Calculated properties

r2SCAN shifted to the HSE06 gap predicts that YbWN₃ (space group C2/c) has a n∞ of 2.48, a high-frequency dielectric constant ε∞ of 6.15, a refractive index at a wavelength of 589 nm of 2.64, a birefringence Δn at long wavelengths of 0.087, a birefringence at 589 nm of 0.106 and an Abbe number of 8.9.
r2SCAN shifted to the HSE06 gap gives PuZrF7 (space group P21) a n∞ of 1.50, a high-frequency dielectric constant ε∞ of 2.24, a refractive index at a wavelength of 589 nm of 1.51, a birefringence Δn at long wavelengths of 0.010, a birefringence at 589 nm of 0.011 and an Abbe number of 56.
r2SCAN+U shifted to the HSE06 gap gives CoTi₃V₂(PO₄)₆ (space group P1) a n∞ of 1.91, a high-frequency dielectric constant ε∞ of 3.63, a refractive index at a wavelength of 589 nm of 1.75, a birefringence Δn at long wavelengths of 0.163, a birefringence at 589 nm of 0.521 and a threshold energy for direct absorption of 1 per micrometer of 1.87 eV.
r2SCAN shifted to the HSE06 gap predicts that Rb3TcH8 (space group I-42m) has a n∞ of 1.78, a high-frequency dielectric constant ε∞ of 3.18, a refractive index at a wavelength of 589 nm of 1.82, a birefringence Δn at long wavelengths of 0.020, a birefringence at 589 nm of 0.027 and an Abbe number of 28.
r2SCAN+U shifted to the HSE06 gap predicts that Rb₂CeCoO₄ (space group I-4) has a n∞ of 1.88, a high-frequency dielectric constant ε∞ of 3.54, a refractive index at a wavelength of 589 nm of 1.97, a birefringence Δn at long wavelengths of 0.041, a birefringence at 589 nm of 0.044 and an Abbe number of 9.1.
r2SCAN+rVV10 shifted to the HSE06 gap predicts that Tb₅C₂Br₉ (space group P2₁/c) has a n∞ of 2.22, a high-frequency dielectric constant ε∞ of 4.94, a refractive index at a wavelength of 589 nm of 2.30, a birefringence Δn at long wavelengths of 0.082, a birefringence at 589 nm of 0.093 and a threshold energy for direct absorption of 1 per micrometer of 1.73 eV.
r2SCAN+U shifted to the HSE06 gap gives MnAuPaO₆ (space group P4₂nm) a n∞ of 3.07, a high-frequency dielectric constant ε∞ of 9.42, a refractive index at a wavelength of 589 nm of 2.40, a birefringence Δn at long wavelengths of 0.055, a birefringence at 589 nm of 0.512 and a threshold energy for direct absorption of 1 per micrometer of 1.13 eV.
r2SCAN shifted to the HSE06 gap predicts that SnB₅O₇F₃ (space group Cmc2₁) has a n∞ of 1.65, a high-frequency dielectric constant ε∞ of 2.72, a refractive index at a wavelength of 589 nm of 1.67, a birefringence Δn at long wavelengths of 0.084, a birefringence at 589 nm of 0.088 and an Abbe number of 46.
r2SCAN+U+rVV10 shifted to the HSE06 gap gives CsCo₂RhCl₈ (space group R-3) a n∞ of 1.96, a high-frequency dielectric constant ε∞ of 3.84, a refractive index at a wavelength of 589 nm of 2.05, a birefringence Δn at long wavelengths of 0.001, a birefringence at 589 nm of 0.001 and an Abbe number of 13.
r2SCAN+U shifted to the HSE06 gap gives K₂CeInBr₈ (space group P2/m) a n∞ of 1.71, a high-frequency dielectric constant ε∞ of 2.93, a refractive index at a wavelength of 589 nm of 1.74, a birefringence Δn at long wavelengths of 0.072, a birefringence at 589 nm of 0.080 and an Abbe number of 33.
r2SCAN shifted to the HSE06 gap predicts that Sr₂AuRhO₆ (space group C2/m) has a n∞ of 2.56, a high-frequency dielectric constant ε∞ of 6.53, a refractive index at a wavelength of 589 nm of 2.79, a birefringence Δn at long wavelengths of 0.469, a birefringence at 589 nm of 1.004 and a threshold energy for direct absorption of 1 per micrometer of 1.77 eV.
r2SCAN shifted to the HSE06 gap predicts that HoAlF₆ (space group Fm-3m) (remark: 4f levels left out) has a n∞ of 1.36, a high-frequency dielectric constant ε∞ of 1.86, a refractive index at a wavelength of 589 nm of 1.37, an Abbe number of 110, a threshold energy for direct absorption of 1 per micrometer of 10.20 eV and a computed offset of the absorption onset above the band gap of 0.66 eV.
r2SCAN+rVV10 shifted to the HSE06 gap predicts that cesium sodium lanthanum chloride (space group C2/m) has a n∞ of 1.65, a high-frequency dielectric constant ε∞ of 2.73, a refractive index at a wavelength of 589 nm of 1.67, a birefringence Δn at long wavelengths of 0.005, a birefringence at 589 nm of 0.005 and an Abbe number of 46.
r2SCAN shifted to the HSE06 gap gives CsK2CoH6 (space group R-3) a n∞ of 1.76, a high-frequency dielectric constant ε∞ of 3.09, a refractive index at a wavelength of 589 nm of 1.79, a birefringence Δn at long wavelengths of 0.008, a birefringence at 589 nm of 0.010 and an Abbe number of 29.
r2SCAN shifted to the HSE06 gap predicts that TlReF₆ (space group C2/m) has a n∞ of 1.71, a high-frequency dielectric constant ε∞ of 2.93, a refractive index at a wavelength of 589 nm of 1.38, a birefringence Δn at long wavelengths of 0.067, a birefringence at 589 nm of 0.618 and a threshold energy for direct absorption of 1 per micrometer of 1.90 eV.
r2SCAN+rVV10 shifted to the HSE06 gap predicts that Cs₂RuCl₄F₂ (space group I4/mmm) has a n∞ of 1.76, a high-frequency dielectric constant ε∞ of 3.09, a refractive index at a wavelength of 589 nm of 1.80, a birefringence Δn at long wavelengths of 0.115, a birefringence at 589 nm of 0.137 and a threshold energy for direct absorption of 1 per micrometer of 3.53 eV.
r2SCAN+rVV10 shifted to the HSE06 gap gives CsPuBr₅ (space group P-1) a n∞ of 1.97, a high-frequency dielectric constant ε∞ of 3.86, a refractive index at a wavelength of 589 nm of 2.19, a birefringence Δn at long wavelengths of 0.126, a birefringence at 589 nm of 0.212 and a threshold energy for direct absorption of 1 per micrometer of 2.14 eV.
r2SCAN shifted to the HSE06 gap predicts that Rb₃Cd₂Cl₂F₅ (space group I4/mmm) has a n∞ of 1.57, a high-frequency dielectric constant ε∞ of 2.47, a refractive index at a wavelength of 589 nm of 1.59, a birefringence Δn at long wavelengths of 0.035, a birefringence at 589 nm of 0.038 and an Abbe number of 57.
r2SCAN+rVV10 shifted to the HSE06 gap predicts that NaBiPaS4 (space group Imma) has a n∞ of 2.37, a high-frequency dielectric constant ε∞ of 5.59, a refractive index at a wavelength of 589 nm of 2.51, a birefringence Δn at long wavelengths of 0.018, a birefringence at 589 nm of 0.037 and a threshold energy for direct absorption of 1 per micrometer of 2.31 eV.
r2SCAN+rVV10 shifted to the HSE06 gap predicts that LiUBr₄ (space group C2/m) has a n∞ of 1.90, a high-frequency dielectric constant ε∞ of 3.60, a refractive index at a wavelength of 589 nm of 2.03, a birefringence Δn at long wavelengths of 0.077, a birefringence at 589 nm of 0.183 and a threshold energy for direct absorption of 1 per micrometer of 2.26 eV.
r2SCAN+U shifted to the HSE06 gap predicts that CrTiSnO₆ (space group P4₂nm) has a n∞ of 2.42, a high-frequency dielectric constant ε∞ of 5.85, a refractive index at a wavelength of 589 nm of 2.72, a birefringence Δn at long wavelengths of 0.022, a birefringence at 589 nm of 0.001 and a threshold energy for direct absorption of 1 per micrometer of 1.90 eV.
r2SCAN+rVV10 shifted to the HSE06 gap predicts that C22H16O (space group P-1) has a n∞ of 1.96, a high-frequency dielectric constant ε∞ of 3.85, a refractive index at a wavelength of 589 nm of 2.14, a birefringence Δn at long wavelengths of 0.558, a birefringence at 589 nm of 0.850 and a threshold energy for direct absorption of 1 per micrometer of 2.73 eV.
r2SCAN+rVV10 shifted to the HSE06 gap gives K₃In₂I₅ (space group C2/m) a n∞ of 2.05, a high-frequency dielectric constant ε∞ of 4.21, a refractive index at a wavelength of 589 nm of 2.18, a birefringence Δn at long wavelengths of 0.047, a birefringence at 589 nm of 0.081 and an Abbe number of 10.
r2SCAN shifted to the HSE06 gap + SOC gives Rb₂Bi₂(SeO₃)₃F₂ (space group Cm) a n∞ of 1.93, a high-frequency dielectric constant ε∞ of 3.74, a refractive index at a wavelength of 589 nm of 1.99, a birefringence Δn at long wavelengths of 0.093, a birefringence at 589 nm of 0.104 and an Abbe number of 22.
r2SCAN shifted to the HSE06 gap predicts that Ag₂NiVS₄ (space group P-42m) has a n∞ of 2.64, a high-frequency dielectric constant ε∞ of 6.97, a refractive index at a wavelength of 589 nm of 3.22, a birefringence Δn at long wavelengths of 0.509, a birefringence at 589 nm of 1.022 and a threshold energy for direct absorption of 1 per micrometer of 1.66 eV.
r2SCAN+rVV10 shifted to the HSE06 gap predicts that Cs4Br3Cl (space group Cmmm) has a n∞ of 1.61, a high-frequency dielectric constant ε∞ of 2.59, a refractive index at a wavelength of 589 nm of 1.63, a birefringence Δn at long wavelengths of 0.000, a birefringence at 589 nm of 0.001 and an Abbe number of 40.
r2SCAN shifted to the HSE06 gap gives UNp4S10 (space group I4/m) a n∞ of 2.91, a high-frequency dielectric constant ε∞ of 8.44, a refractive index at a wavelength of 589 nm of 3.71, a birefringence Δn at long wavelengths of 0.077, a birefringence at 589 nm of 0.173 and a threshold energy for direct absorption of 1 per micrometer of 1.99 eV.
r2SCAN+rVV10 shifted to the HSE06 gap predicts that FrSnSb (space group P6₃mc) has a n∞ of 3.44, a high-frequency dielectric constant ε∞ of 11.8, a refractive index at a wavelength of 589 nm of 3.74, a birefringence Δn at long wavelengths of 0.148, a birefringence at 589 nm of 0.906 and a threshold energy for direct absorption of 1 per micrometer of 0.51 eV.
r2SCAN+rVV10 shifted to the HSE06 gap predicts that cesium peroxide (space group Immm) has a n∞ of 1.75, a high-frequency dielectric constant ε∞ of 3.05, a refractive index at a wavelength of 589 nm of 1.78, a birefringence Δn at long wavelengths of 0.079, a birefringence at 589 nm of 0.083 and an Abbe number of 27.
r2SCAN shifted to the HSE06 gap gives BaCuZnF₇ (space group P2₁/c) a n∞ of 1.66, a high-frequency dielectric constant ε∞ of 2.77, a refractive index at a wavelength of 589 nm of 1.71, a birefringence Δn at long wavelengths of 0.025, a birefringence at 589 nm of 0.032 and an Abbe number of 15.
r2SCAN+rVV10 shifted to the HSE06 gap predicts that C₁₃H₁₆AgBrN₂ (space group P-1) has a n∞ of 1.76, a high-frequency dielectric constant ε∞ of 3.09, a refractive index at a wavelength of 589 nm of 1.80, a birefringence Δn at long wavelengths of 0.162, a birefringence at 589 nm of 0.180 and an Abbe number of 27.
r2SCAN+rVV10 shifted to the HSE06 gap predicts that r-boron nitride (space group R3m) has a n∞ of 1.94, a high-frequency dielectric constant ε∞ of 3.76, a refractive index at a wavelength of 589 nm of 1.98, a birefringence Δn at long wavelengths of 0.369, a birefringence at 589 nm of 0.399 and an Abbe number of 35. Experiment gives BN (cubic) an electronic permittivity of 4.5 (polycrystal, 298 K, hot-pressed compact of crystallites, infrared reflectivity oscillator analysis). Experiment gives BN (cubic, F-43m) a refractive index of 2.12. Experiment gives BN (hexagonal layered (hBN), P63/mmc) a size of the birefringence of 0.9 (single crystal, at 250 nm, optically negative, imaging spectroscopic ellipsometry).